{"formula": "Al₂YScO₆", "sg": "P3̄m1, trigonal", "case": "at a pressure of 10 GPa", "xc": "GGA-PBEsol", "hole mass (harmonic mean over directions) [m_e]": 1.136}
{"formula": "VAsBr", "sg": "Cmmm, orthorhombic", "case": "at a pressure of 4 GPa", "xc": "GGA-PBEsol", "volume [Å³/atom]": 19.7}
{"formula": "Cr6RuPdN2", "sg": "P4/mmm", "xc": "GGA-PBE", "volume [Å³/atom]": 11.3}
{"formula": "MoSeO₆", "sg": "Pmn2₁, orthorhombic", "case": "keeping the MoTeO₆ lattice", "xc": "rev-vdW-DF2", "mean distance to the nearest neighbour [Å]": 1.758, "mean distance from the Se site to its 5 nearest neighbours [Å]": 1.931}
{"formula": "HfPbO₂S", "sg": "P4/mmm, tetragonal", "xc": "GGA-PBEsol", "calculated band gap [eV]": 1.30}
{"formula": "CsCl-type nickel monoaluminide", "xc": "GGA-PBE", "volume [Å³/atom]": 12.1, "experimental value": "volume 11.96 Å³/atom (diffraction)"}
{"formula": "Zn₅Sn₃Se₇Te", "sg": "Pm, monoclinic", "xc": "PBE0@PBE", "calculated smallest direct gap [eV]": 2.719}
{"formula": "Al₅P₃As₂", "sg": "I4̄m2, tetragonal", "xc": "PBEsol+D3(BJ)", "lowest optical phonon at the zone centre (negative if imaginary) [cm⁻¹]": 76.93}
{"formula": "VNb₂HfO₈", "sg": "Cmmm, orthorhombic", "case": "uniaxial [001] strain of -0.8%", "xc": "GGA-PBEsol", "spin polarisation near the Fermi level [%]": 61.53, "largest spin moment on one atom [μB]": 1.414, "energy relative to the unstrained cell [meV/atom]": 0.634, "uniaxial stress, positive in tension [GPa]": -2.203}
{"formula": "1T-tin(IV) selenide", "case": "-1.5% equibiaxial strain in (0001)", "xc": "rev-vdW-DF2", "remark": "without LO-TO splitting", "highest zone-center phonon [cm-1]": 237}
{"formula": "low cristobalite (silicon dioxide)", "xc": "LDA", "formation energy [eV/atom]": -3.14, "experimental value": "formation enthalpy -909.5 kJ/mol (α-cristobalite, 298 K)"}
{"formula": "TiGeSi₂O₈", "sg": "P3m1, trigonal", "xc": "GGA-PBEsol", "calculated band gap [eV]": 4.46}
{"formula": "cubic perovskite MoBaO₃", "sg": "Pm3̄m, cubic", "xc": "r²SCAN", "remark": "without LO-TO splitting", "highest zone-center phonon [cm-1]": 531}
{"formula": "Ga₄AsN₃", "sg": "P4̄3m, cubic", "xc": "GGA-PBEsol", "density [g/cm³]": 5.946, "mean distance to the nearest neighbour [Å]": 2.053, "lattice constant a [Å]": 4.799, "mean distance from the Ga site to its 4 nearest neighbours [Å]": 2.084}
{"formula": "GaS", "sg": "P-6m2", "xc": "PBE0@PBE", "calculated band gap [eV]": 2.92, "experimental value": "GaS (beta, hexagonal layered, P63/mmc): band gap 2.62 eV (single crystal, 10 K, optical transmission)"}
{"formula": "SnGeO₄", "sg": "Cmmm, orthorhombic", "case": "applied [010]–[001] shear of +2.25%", "xc": "rigid-ion Morse (force field)", "remark": "without LO-TO splitting", "highest zone-center phonon [cm-1]": 918}
{"formula": "RuTiBa₂O₆", "sg": "Fm3̄m, cubic", "xc": "SevenNet-l3i5 (machine-learned potential)", "lowest optical phonon at the zone centre (negative if imaginary) [cm⁻¹]": 118.9}
{"formula": "klockmannite CuSe", "sg": "P63/mmc", "case": "at 10 GPa", "xc": "GGA-PBEsol", "lattice constant a [Å]": 3.848, "lattice constant c [Å]": 16.45, "density [g/cm³]": 6.734, "mean distance to the nearest neighbour [Å]": 2.272, "shortest distance from Cu to its first shell of neighbours [Å]": 2.221, "longest distance from Cu to its first shell of neighbours [Å]": 2.350, "experimental value": "CuSe (covellite type (B18), P63/mmc) at ambient pressure: a = 3.94, c = 17.25 Å; CuSe (klockmannite, P63/mmc) at ambient pressure: density 6.122 g/cm³ (298 K, X-ray density)"}
{"formula": "L10-ordered GaMn", "case": "ferromagnetic (110) planes stacked antiferromagnetically", "xc": "GGA-PBEsol", "density [g/cm³]": 7.911, "mean distance to the nearest neighbour [Å]": 2.631}
{"formula": "orthorhombic Cu2GeSe3", "sg": "Imm2", "case": "+0.5% biaxial strain in the (001) plane", "xc": "PET-OMat-S (machine-learned potential)", "volume [Å³/atom]": 22.4, "experimental value": "unstrained Cu2GeSe3 (Cc): volume 21.48 Å³/atom (293 K, diffraction)"}
{"formula": "In3GaAl2N6", "sg": "P3m1", "case": "+1% biaxial strain in the (10-10) plane", "xc": "GGA-PBEsol", "volume [Å³/atom]": 13.2}
{"formula": "Ta₂LiRbO₆", "sg": "Amm2, orthorhombic", "case": "-3% equibiaxial strain in (001)", "xc": "GGA-PBE", "remark": "doubtful", "hole mass (harmonic mean over directions) [m_e]": 1.647}
{"formula": "PdTeSe", "sg": "P3m1", "case": "-1.5% biaxial strain in the (0001) plane", "xc": "PBE+D2", "density of states within about 0.2 eV of the Fermi level [states/eV per atom]": 0.469}
{"formula": "RuGdGe", "sg": "Pnma, orthorhombic", "xc": "PBE+U", "lattice constant a [Å]": 7.145, "lattice constant b [Å]": 4.475, "lattice constant c [Å]": 7.258, "experimental value": "a = 7.093, b = 4.429, c = 7.233 Å (X-ray diffraction, on the paper's own axes)"}
{"formula": "C15 Pd₂Ca", "sg": "Fd3̄m, cubic", "case": "at a pressure of 8 GPa", "xc": "GGA-PBEsol", "density of states within about 0.2 eV of the Fermi level [states/eV per atom]": 0.564}
{"formula": "HfWSiPd", "sg": "Pmmm, orthorhombic", "case": "at a pressure of 10 GPa", "xc": "GGA-PBE", "longest distance from W to its first shell of neighbours [Å]": 2.998, "change in volume [%]": -4.762}
{"formula": "Zr₂SrBaO₆", "sg": "Amm2, orthorhombic", "xc": "AM05", "hole mass (harmonic mean over directions) [m_e]": 1.284}
{"formula": "NiCu₃", "sg": "Pm3̄m, cubic", "xc": "SevenNet-0 (machine-learned potential)", "shear modulus (Hill average) [GPa]": 41.70, "Young's modulus (Hill average) [GPa]": 114.6, "elastic constant C11 [GPa]": 188.8, "elastic constant C12 [GPa]": 132.7, "elastic constant C44 [GPa]": 54.40, "Poisson's ratio (Hill average)": 0.374}
{"formula": "TiZrHfPb₃O₉", "sg": "P3m1, trigonal", "case": "-1% equibiaxial strain in (0001)", "xc": "r²SCAN", "volume [Å³/atom]": 13.6}
{"formula": "Pb2SSe", "case": "sheet, +0.75% biaxial strain in its plane", "xc": "GGA-PBEsol", "remark": "doubtful", "longest distance from Pb to its first shell of neighbours [Å]": 3.125}
{"formula": "SnCsBrI₂ perovskite", "sg": "P4/mmm, tetragonal", "xc": "GGA-PBEsol", "formation energy [eV/atom]": -1.20}
{"formula": "In₄GaP₄As", "sg": "R3m, rhombohedral", "xc": "SCAN", "hole mass (harmonic mean over directions) [m_e]": 0.139}